Computed values

1. CrSCl (space group Pmmn): DFT-LDA largest spin moment on one atom 2.712 μB, magnetocrystalline anisotropy (positive for an easy axis) -0.013 meV/atom, magnetocrystalline anisotropy per volume (positive for an easy axis) -0.107 MJ/m³, orbital moment of the most magnetic element -0.030 μB
2. MoP (space group P63/mmc), +1% biaxial strain in the (0001) plane: DFT-LDA (remark: without LO-TO splitting) highest zone-center phonon 467 cm-1 [measured: unstrained MoP (P-6m2): highest zone-centre phonon = 409 cm⁻¹ (single crystal, Raman at room temperature)]